Calculated properties

Q: What does r2SCAN+rVV10 give for PtGeSe (space group No. 29)?
A: The electron effective mass for density of states calculations is 0.48 m₀, the effective electron mass mn* in the direction of lowest mass is 0.16 m₀, the maximum directional electron effective mass is 0.26 m₀, the interband spacing to the next-higher band at the electron band edge is 0.63 eV, the hole density-of-states effective mass is 1.00 m₀ and the smallest principal effective mass of holes is 0.25 m₀.

Q: What does r2SCAN, of the electrons alone, at long wavelengths give for KScCr₂O₈ (space group No. 12)?
A: The index of refraction is 1.807 and the birefringence is 0.166.

Q: What does r2SCAN, of the electrons alone, at long wavelengths give for cesium hexafluoroarsenate (space group No. 148)?
A: The index of refraction is 1.414 and the birefringence is 0.012.

Q: What does r²SCAN give for Zr2BeB3 (space group Pmm2)?
A: The ΔEf is -0.86 eV atom⁻¹.

Task: estimate the r2SCAN+rVV10 result for ScAlN₂ (space group No. 156).
Answer: cell volume per atom 11.2 Å³ per atom

Q: What does r2SCAN+rVV10 give for ThSnI₆ (space group No. 163)?
A: The calculated energy band gap is 2.04 eV.

Q: What does r2SCAN+rVV10 give for Zr₃P₂Te₂ (space group No. 166)?
A: The cell volume per atom is 23.4 Å³ per atom.

Q: What does r2SCAN+rVV10, averaged at 300 K give for CuGeSiP₃ (space group No. 9)?
A: The avg. mh* is 0.40 m₀.

Q: What does r²SCAN give for AgTl₂Bi₂ (space group No. 38)?
A: The cell volume per atom is 29.1 Å³ per atom.

Q: What does r2SCAN+rVV10, for one domain at 0 K give for N-phase sodium niobium oxide?
A: The absolute c-axis piezoelectric strain coefficient d33 is 15.3 pC/N.

Task: estimate the rev-vdW-DF2 result for TlSnClF₂ (space group No. 38).
Answer: density 5.19 g cm⁻³

Task: estimate the r2SCAN+D4 result for Bi3SI7 (space group P3m1).
Answer: me* 0.49 m₀

Q: What does r2SCAN, from the optical spectrum give for MgPd₄In₂Si (space group No. 123)?
A: The Drude plasma frequency is 7.09 eV.

Task: estimate the r2SCAN+rVV10 result for CsTlC₄ (space group No. 71).
Answer: cell volume per atom 22.1 Å³ per atom

Q: What does r²SCAN give for Ca₂CoRhH₆ (space group No. 225)?
A: The ρ(300 K) for 8 nm × 8 nm wire from r2SCAN is 8.7 micro-ohm cm.

Q: What does r2SCAN+rVV10 give for NaAuTe (space group No. 11)?
A: The static dielectric constant is 16.9.

Task: estimate the r2SCAN+rVV10 result for SrPtBi (space group No. 187).
Answer: ΔEf -0.83 eV atom⁻¹

Q: What does rev-vdW-DF2 give for PbHgI₄ (space group No. 12)?
A: The density is 6.40 g cm⁻³ and the E_hull (compound itself excluded from the hull) is 32 meV atom⁻¹.

Q: What does HSE give for PbPoO3 (space group P41)?
A: The calculated direct band gap is 3.42 eV.

Q: What does r2SCAN+rVV10 with independent particles and HSE06's gap, where absorption reaches 1 per μm give for antimony telluroiodide (space group No. 12) (remark: by direct transitions alone, 0.47 eV above the indirect gap)?
A: The E(α = 1 μm⁻¹) is 1.67 eV.

Task: estimate the r²SCAN result for Rb₂BeF₆ (space group No. 225).
Answer: net magnetic moment μ 0.22 Bohr magnetons per atom

Q: What does r²SCAN give for SrCa₂PN (space group No. 9) (remark: without LO-TO splitting)?
A: The highest phonon wavenumber at q = 0 (without LO–TO splitting) is 450 cm-1.

Q: What does optB86b-vdW give for sodium cyanate (space group No. 160)?
A: The cell volume per atom is 14.1 Å³ per atom.
Experimentally, NaOCN (R3m) has a volume of 13.93 Å³/atom (diffraction).

Task: estimate the a learned potential, Reuss's bound at 300 K, on a structure that the potential relaxed and DFT didn't result for YCoB₄ (space group No. 55).
Answer: Reuss bulk modulus at room temperature from a machine-learning interatomic potential 201.5 GPa

Task: estimate the r2SCAN+rVV10 result for B3PS2 (space group R3m).
Answer: cell volume per atom 13.0 Å³ per atom

Q: What does r²SCAN give for Be₅Al₃B₄ (space group No. 121)?
A: The net magnetic moment μ is 0.00 Bohr magnetons per atom.

Task: estimate the r2SCAN, from the optical spectrum result for LiPd₄In₃ (space group No. 229).
Answer: Drude plasma frequency 6.91 eV

Q: What does r2SCAN+rVV10 give for chalcopyrite cadmium germanium phosphide?
A: The density is 4.62 g cm⁻³, the E_hull (compound itself excluded from the hull) is -24 meV atom⁻¹ and the cohesive energy of the solid is 3.28 eV atom⁻¹.
As measured, it has a density of 4.48 g/cm³ (chalcopyrite).

Q: What does HSE give for Ge₂SeBr₂ (space group No. 8)?
A: The calculated direct band gap is 1.66 eV.

Q: What does GGA-PBEsol give for BaOs₂B₂ (space group No. 139)?
A: The density is 9.98 g cm⁻³ and the DOS at EF is 0.76 per eV per atom.

Q: What does rev-vdW-DF2 give for TiSeCl (space group Pmmn)?
A: The cell volume per atom is 21.1 Å³ per atom.

Q: What does r2SCAN+rVV10 give for CrB-type CaSi (space group Cmcm)?
A: The net magnetic moment μ is 0.00 Bohr magnetons per atom.